First-principles data

Ni2In-type dicobalt germanide, (10-12) surface plane; DFT (r2SCAN) (remark: perhaps lowered by a distortion); γ_surf 1.4 J/m²
hexagonal SrPd2Sn (space group P63/mmc), (10-13) surface plane; DFT (r2SCAN); γ_surf 0.9 J/m²
trigonal PdHfS2 (space group P3m1); DFT (r2SCAN); magnetic moment per atom 0.0 μ_B/atom
ErMn2Si2 (space group I4/mmm); DFT (r2SCAN) (remark: 4f moments left out); magnetic moment per atom 0.0 μ_B/atom
MnNi2Pt3 (space group P4/mmm); DFT (r2SCAN); bulk modulus 214 GPa
orthorhombic Nd2Rh2Al (space group Cmce); DFT (r2SCAN); calculated density 8.05 g/cm³; E_compound − E_competing phases 13 meV atom⁻¹; DOS(E_F) 0.83 per eV per atom
hexagonal CdHSF (space group P63mc); G0W0@r2SCAN (with r2SCAN's spin-orbit coupling added); computed min. direct gap (G0W0, incl. SOC) 3.59 eV; lowest direct bandgap relative to the fundamental bandgap (one-shot GW with spin-orbit interaction) 0.00 eV
BaPrAlO4 (space group P212121); DFT (r2SCAN); bulk modulus 118 GPa
Ba2ZrNbO6 (space group R-3m); DFT (r2SCAN); ε_∞ (r2SCAN) 9.17
orthorhombic CeNb3O9 (space group Pmma); DFT (r2SCAN); maximum atomic magnetic moment μ_max 0.82 μ_B; magnetization 0.00 T; energy of the lowest non-ferromagnetic order relative to the ferromagnetic state -6 meV per magnetic atom
Li8MgAl10O20 (space group P-1), ion: Cu, by: interstitial, directions: 1; a search for hops corrected in HSE06 (with a learned potential, which alone relaxed some or all structures) (remark: here with no correction for the supercell's size); E_m (Cu_i, lowest-barrier path, HSE06) 2.84 eV
TaO (space group Pm-3m); DFT (r2SCAN); volume 12 A^3/atom [expt.: TaO (Fm-3m): volume = 10.81 Å³/atom (diffraction)]
triclinic Ag9Cu3V4O16 (space group P1); hybrid DFT (HSE06); computed minimum direct band gap 1.88 eV; computed E_g (with SOC) 1.77 eV
NbTe2I2 (space group P-1); G0W0@r2SCAN (with r2SCAN's spin-orbit coupling added); computed min. direct gap (G0W0, incl. SOC) 1.22 eV; lowest direct bandgap relative to the fundamental bandgap (one-shot GW with spin-orbit interaction) 0.05 eV
hexagonal LaRu3Rh3As4 (space group P-6m2), H_i; DFT (LDA); binding energy of a single interstitial H atom -0.20 eV; ΔV_rel(H_i) 2.7 Å^3; change in total magnetic moment of the cell on adding one H atom 0.00 μ_B
NaCu4Rh8O16 (space group P-6m2); DFT (r2SCAN); E_f -0.9 eV per atom
monoclinic GdBi11Ge12Te36 (space group C2); hybrid DFT (HSE06); computed minimum direct band gap 0.66 eV
orthorhombic platinum monobismuthide (space group Pmma); optB86b-vdW; calculated density 14.57 g/cm³; E_compound − E_competing phases 81 meV atom⁻¹; DOS(E_F) 0.58 per eV per atom
Y2AlCr2F15 (space group Pba2); hybrid DFT (HSE06); computed VBM–CBM gap 5.2 eV
CuCdAl2Si3BN8 (space group Pc); hybrid DFT (HSE06); volume 10 A^3/atom
rhombohedral NiAlCrGeO6 (space group R3); r2SCAN+U; bulk modulus 230 GPa
rhombohedral Tl2NbSe2 (space group R3m), (0001) surface plane; r2SCAN+rVV10; γ_surf 0.3 J/m²
orthorhombic Pt3Bi2Sb (space group Cmcm), (130) surface plane; DFT-PBEsol; work function φ 4.3 eV
Fe(NO3)2 (space group P21/c); r2SCAN+U+rVV10; maximum atomic magnetic moment μ_max 3.49 μ_B; magnetization 0.00 T; energy of the lowest non-ferromagnetic order relative to the ferromagnetic state -1 meV per magnetic atom